First-principles data

crystal	space group	case	theory	remark	result	lab value
Al1 As3 Ga1 In1	C2221	-	HSE06@PBE	-	calculated band gap 1.28 eV	-
S1 Ti1	P-6m2	(11-20) face, thickness t = 9.6 Å	GGA-PBE	doubtful: it includes the strain energy of another functional's geometry	surface energy 1.74 J/m2	-
Ge1 Li4 Mg2 O8 Si1	Pm	-	SevenNet-0 (machine-learned potential)	-	volume 10.9 Å³/atom	-
α-Si3N4	P31c	neutral nitrogen monovacancy (V_N) (site 1 of 4), supercell of 28 atoms	GGA-PBEsol	-	net spin moment of the cell 0.999 μB; largest spin moment on one atom 0.199 μB	-
Cd2SnO4	-	(010) film, about 10 Å thick, with Mg for the outermost Cd	GGA-PBE	-	ionization potential 6.66 eV	-
alpha-CsCl	-	(110) face, thickness t = 14.4 Å	HSE06@PBE	-	calculated band gap 5.67 eV	bulk CsCl (Pm-3m): band gap 8.3 eV
tellurantimony (Sb2Te3)	-	neutral tellurium interstitial (Te_i), Sb-rich environment, 35 atoms per supercell	PET-OMAD-S+D3(BJ) (machine-learned potential)	-	formation energy 2.59 eV	-
Th8Cd3Cu	P422	-	r²SCAN	-	density of states within about 0.4 eV of the Fermi level 1.143 states/eV per atom	-
rock-salt YN	Fm-3m	(001) face, thickness t = 7.4 Å	GGA-PBEsol	doubtful: it includes the strain energy of another functional's geometry	surface energy 1.17 J/m2	-
Mg1 Pb1 S1 Se1	R3m	(11-20) face, thickness t = 4.0 Å	optB88-vdW	doubtful: it includes the strain energy of another functional's geometry	surface energy 0.39 J/m2	-
Bi1 Cd1 Cl1 S2	Pnma	(001) face, thickness t = 18.8 Å	GGA-PBEsol	-	calculated smallest direct gap 0.958 eV	-
GeSiN2O	P21	(100) surface, 9.6 Å film	PBE+D3(BJ)	doubtful: it includes the strain energy of another functional's geometry	surface energy 1.83 J/m2	-
As1 Co2 Sb1 Se2	P21	(001) face, thickness t = 17.4 Å	GGA-PBEsol	-	ionization potential 4.80 eV	-
C1 Ta1	I4/mmm	neutral oxygen interstitial defect (O_i), (001)-oriented, in-plane biaxial strain of -1.6%, supercell size 32 atoms	GGA-PBE	-	largest shift of a host atom 0.340 Å	-
CrFe2	Fmmm	(001) surface, 11.8 Å film	MEAM (force field)	not the ground state	surface energy 2.36 J/m2	-
Ga1 Se1	-	two-dimensional structure	GGA-PBEsol	-	calculated widest gap near the Fermi level 1.732 eV; calculated gap between filled and empty levels 1.732 eV	-
Cd1 Mn1 Se1 Te1	R3m	(11-20) face, thickness t = 6.5 Å	GGA-PBE	not the ground state; doubtful: it includes the strain energy of another functional's geometry	surface energy 0.27 J/m2	-
ScIn2Al2GaN6	Cm	-	PW91	doubtful: it includes the strain energy of another functional's geometry	energy of mixing from ScIn2Ga3N6 and ScIn2Al3N6 in the Cm structure -5.397 meV/atom	-
ScGe2SbSe5	P3m1	sheet, 1 layer	DFT-LDA	doubtful	ionization potential 5.17 eV	-
MgZn2SiO5	P4/nmm	-	SevenNet-l3i5 (machine-learned potential)	-	bulk modulus 151 GPa	-
Hf2Zr2N3	R3m	O substituting for N (next to 6 Hf), 1 in 12	MACE-MPA-0 (machine-learned potential)	-	substitution energy -1.40 eV	-
tetragonal SrHfO3	I4/mcm	-	HSE	-	calculated band gap 5.65 eV	SrHfO3 (cubic perovskite, Pm-3m): band gap 6.1 eV
9R-ZnS	-	-	HSE06+D3(BJ)	-	calculated band gap 3.67 eV	ZnS (cubic, F-43m): band gap 3.8 eV (single crystal)
reidite (ZrSiO4)	-	substitutional indium impurity at the zirconium site (In_Zr), with 25% indium	HSE	-	calculated widest gap near the Fermi level 5.577 eV; calculated gap between filled and empty levels 0.000 eV	undoped ZrSiO4 (body-centred tetragonal, I41/amd): band gap 6.5 eV (approximate)